* tetragonal EuAgTeF in P4/nmm, No. 129, uniaxially strained by +3% along [110]: DFT-PBEsol length of lattice vector a 4.272 Å, c-axis length 9.293 Å, crystallographic density Dx 7.964 g/cc, mean NN distance 2.685 Å, min. Te–1NN distance 2.857 Å, maximum first-shell bond length around tellurium 2.857 Å
* C20H17N3O3 in P1: rVV10 length of lattice vector a 5.458 Å, b 8.869 Å, c-axis length 9.294 Å, crystallographic density Dx 1.408 g/cc, mean NN distance 1.147 Å, min. C–1NN distance 1.087 Å [observed: a = 5.707, b = 8.886, c = 9.503 Å (single crystal, 293 K, single-crystal X-ray diffraction, on the paper's own axes)]
* tetragonal NiCo6Al in P4/mmm, No. 123: DFT-PBEsol length of lattice vector a 3.479 Å, c-axis length 7.034 Å, crystallographic density Dx 8.566 g/cc, mean NN distance 2.442 Å
* monoclinic C22H14N2 in P21/c, No. 14: r2SCAN+D3(BJ) length of lattice vector a 9.444 Å, b 5.190 Å, c-axis length 15.14 Å, crystallographic density Dx 1.478 g/cc, mean NN distance 1.157 Å, conventional-cell β 112.0 deg
* orthorhombic BaLuAgS3 in Cmcm, No. 63, biaxially strained by -1% in the (001) plane: DFT-r2SCAN length of lattice vector a 4.039 Å, b 13.55 Å, c-axis length 10.28 Å, crystallographic density Dx 6.096 g/cc, mean NN distance 2.630 Å, min. Ag–1NN distance 2.479 Å
* WOCl2 in C2/m: r2SCAN+rVV10 length of lattice vector a 12.89 Å, b 3.785 Å, c-axis length 6.426 Å, crystallographic density Dx 5.946 g/cc, mean NN distance 2.166 Å, conventional-cell β 105.3 deg [observed: WOCl2 (monoclinic): density = 5.92 g/cm³]
* double perovskite La2NiPtO6, collinear AFM, moments changing sign from one (001) plane to the next: DFT-r2SCAN length of lattice vector a 5.560 Å, b 5.672 Å, c-axis length 9.646 Å, crystallographic density Dx 8.369 g/cc, mean NN distance 2.110 Å [observed: La2NiPtO6 (P21/c): a = 5.574, b = 5.63 Å (X-ray powder Rietveld, on the paper's own axes)]
* Ca2MgO3 in P-3m1: DFT-PBEsol length of lattice vector a 3.251 Å, c-axis length 7.971 Å, crystallographic density Dx 3.470 g/cc, mean NN distance 2.279 Å
* monoclinic C5H5I3Zr in P21/m, No. 11, at 1.5 GPa: HSE06+D3 length of lattice vector a 7.014 Å, b 11.37 Å, c-axis length 6.939 Å, crystallographic density Dx 3.598 g/cc, mean NN distance 1.528 Å, I-site bond distance averaged over the first neighbor shell 2.990 Å
* hexagonal ZnS in P63mc, No. 186, at 5 GPa: DFT-r2SCAN length of lattice vector a 3.738 Å, c-axis length 48.87 Å, crystallographic density Dx 4.377 g/cc, mean NN distance 2.289 Å, min. Zn–1NN distance 2.288 Å, maximum first-shell bond length around zinc 2.295 Å [observed: ZnS (16-layer polytype, P63mc) at ambient pressure: a = 3.82, c = 50.08 Å (diffraction); ZnS (α, P63mc) at ambient pressure: density = 3.98 g/cm³ (300 K)]
* monoclinic ordered Ge1.25Si1.75C in Pm, No. 6: DFT-r2SCAN length of lattice vector a 7.098 Å, b 3.514 Å, c-axis length 10.59 Å, crystallographic density Dx 4.051 g/cc, mean NN distance 2.076 Å, conventional-cell β 109.5 deg
* Ta5VPt2 in P-4m2, spins alternating (001) planes: DFT-PBEsol length of lattice vector a 5.108 Å, c-axis length 5.031 Å, crystallographic density Dx 17.03 g/cc, mean NN distance 2.607 Å
* orthorhombic MoNiAg2Al6 in Amm2, No. 38: DFT-r2SCAN length of lattice vector a 4.481 Å, b 4.450 Å, c-axis length 14.95 Å, crystallographic density Dx 5.930 g/cc, mean NN distance 2.590 Å, min. Ni–1NN distance 2.448 Å
* hexagonal ScAuSn in P-62m, No. 189: DFT-r2SCAN length of lattice vector a 7.316 Å, c-axis length 4.097 Å, crystallographic density Dx 9.458 g/cc, mean NN distance 2.785 Å, minimum Au–neighbor distance d_min 2.702 Å
* orthorhombic ordered Mg0.5Hg0.5Te in Pmn21, No. 31, uniaxially strained by +0.75% along [010]: DFT-HSE06 length of lattice vector a 4.618 Å, b 9.248 Å, c-axis length 6.481 Å, crystallographic density Dx 5.760 g/cc, mean NN distance 2.810 Å, min. Hg–1NN distance 2.840 Å
* hexagonal Lu6PdIn2 in P-62m, No. 189: DFT-r2SCAN length of lattice vector a 8.529 Å, c-axis length 3.711 Å, crystallographic density Dx 9.844 g/cc, mean NN distance 3.050 Å
* Cd2Zn3Se3Te2 in R3m, at 1 GPa: DFT-HSE06 length of lattice vector a 4.241 Å, c-axis length 52.45 Å, crystallographic density Dx 5.568 g/cc, mean NN distance 2.565 Å, min. Se–1NN distance 2.451 Å, maximum first-shell bond length around selenium 2.643 Å
* monoclinic AuS in P21/c, No. 14: DFT-r2SCAN length of lattice vector a 6.445 Å, b 4.358 Å, c-axis length 6.487 Å, crystallographic density Dx 9.130 g/cc, conventional-cell β 113.9 deg
* tetradymite-type Bi2Te2Se in R-3m, +1.5% uniaxial strain along [1-100]: HSE06+D3 length of lattice vector a 4.335 Å, c-axis length 30.43 Å, crystallographic density Dx 7.636 g/cc, mean NN distance 3.042 Å, min. Se–1NN distance 3.090 Å, maximum first-shell bond length around selenium 3.100 Å [observed: unstrained Bi2Te2Se (kawazulite, R-3m): density = 7.5 g/cm³; unstrained Bi2Te2Se (tetradymite-type, ordered Te/Se layers, R-3m): a = 4.307, c = 30.051 Å (300 K, hexagonal setting, powder XRD)]
* cation-ordered rock-salt Li3NbO4: DFT-HSE06 length of lattice vector a 8.389 Å, crystallographic density Dx 3.999 g/cc, mean NN distance 1.971 Å [observed: a = 8.433 Å (cubic, powder X-ray diffraction)]
* monoclinic Bi3SbSeTe5 in Pm, No. 6, biaxially strained by +0.5% in the (001) plane: HSE06+D3 length of lattice vector a 7.495 Å, b 4.328 Å, c-axis length 10.53 Å, crystallographic density Dx 7.333 g/cc, mean NN distance 3.016 Å, min. Sb–1NN distance 2.937 Å
* cubic LiZrRhSn in F-43m, No. 216: DFT-PBEsol length of lattice vector a 6.399 Å, crystallographic density Dx 8.108 g/cc, mean NN distance 2.771 Å
* Sc5InN6 in P4/mmm, -1% biaxial strain in the (001) plane: DFT-r2SCAN length of lattice vector a 3.173 Å, c-axis length 13.74 Å, crystallographic density Dx 5.085 g/cc, mean NN distance 2.240 Å, min. N–1NN distance 2.232 Å, maximum first-shell bond length around nitrogen 2.380 Å
* monoclinic RhCo2Ni8 in C2/m, No. 12, biaxially strained by -0.8% in the (010) plane: DFT-PBEsol length of lattice vector a 12.55 Å, b 3.521 Å, c-axis length 5.489 Å, crystallographic density Dx 9.788 g/cc, mean NN distance 2.418 Å, min. Ni–1NN distance 2.396 Å
* CoPt7 in Fm-3m, no spin: DFT-PBEsol length of lattice vector a 7.739 Å, crystallographic density Dx 20.42 g/cc, mean NN distance 2.736 Å
* orthorhombic SrPd5Ge2 in Immm, No. 71: DFT-r2SCAN length of lattice vector a 3.981 Å, b 7.187 Å, c-axis length 10.02 Å, crystallographic density Dx 8.860 g/cc, mean NN distance 2.545 Å, min. Sr–1NN distance 3.259 Å
* hexagonal Au2InGa2 in P63/mmc, No. 194: DFT-r2SCAN length of lattice vector a 4.218 Å, c-axis length 13.08 Å, crystallographic density Dx 10.68 g/cc, mean NN distance 2.667 Å, min. Au–1NN distance 2.622 Å, maximum first-shell bond length around gold 2.942 Å [observed: a = 4.21, c = 12.986 Å (single crystal, 293 K, single-crystal X-ray diffraction)]
* trigonal Bi2Te3 in P-3m1, No. 164: HSE06+D3 length of lattice vector a 4.364 Å, c-axis length 10.80 Å, crystallographic density Dx 7.464 g/cc, mean NN distance 3.082 Å, min. Te–1NN distance 3.042 Å, maximum first-shell bond length around tellurium 3.243 Å [observed: Bi2Te3 (R-3m): density = 7.8587 g/cm³ (293 K, maximum-melting composition, slightly Bi-rich)]
* Ba2MnO3 in P-3m1: DFT-r2SCAN length of lattice vector a 3.649 Å, c-axis length 8.953 Å, crystallographic density Dx 6.075 g/cc, mean NN distance 2.538 Å
* hexagonal BN in P-6m2, No. 187, uniaxially strained by +3% along [1-100]: r2SCAN+rVV10 length of lattice vector a 2.555 Å, c-axis length 6.451 Å, crystallographic density Dx 2.302 g/cc, mean NN distance 1.453 Å, min. N–1NN distance 1.453 Å, maximum first-shell bond length around nitrogen 1.480 Å [observed: unstrained BN (phase not stated): density = 2.25 g/cm³ (300 K); unstrained BN (α-BN, graphite type, P-6m2): a = 2.504, c = 6.674 Å]
* ErTi2Ga4 in I4/mmm, +1% biaxial strain in the (001) plane: DFT-PBEsol length of lattice vector a 6.763 Å, crystallographic density Dx 7.422 g/cc, mean NN distance 2.700 Å [observed: unstrained ErTi2Ga4 (YbMo2Al4 type, I4/mmm): density = 7.32 g/cm³ (X-ray density, powder diffraction); unstrained ErTi2Ga4 (I4/mmm): a = 6.706, c = 5.47 Å (diffraction)]
* hexagonal ordered W0.25Mo0.75STe in P-6m2, No. 187: r2SCAN+D3(BJ) length of lattice vector a 3.335 Å, c-axis length 26.58 Å, crystallographic density Dx 7.204 g/cc, mean NN distance 2.566 Å